Formula, Space group, experiment, Theory, Atomic volume [Å3/atom]
La2Sn2O7, Fd-3m, -, HSEsol, 13.6
Li4Mn2Ti3V3O16, No. 1, -, r2SCAN+U, 10.5
GaHf3N2, No. 194, -, r²SCAN, 14.1
Sr3FeTiO7, No. 41, -, r2SCAN+U, 12.7
SrSCl, Immm, -, r2SCAN+rVV10, 27.1
Ba2TeI2, No. 164, -, r2SCAN+rVV10, 47.3
18R-SnSe2, -, SnSe2 (P-3m1): volume 25.74 Å³/atom (diffraction), r2SCAN+rVV10, 26.3
LiAlTe2, I-42d, -, HSEsol, 29.2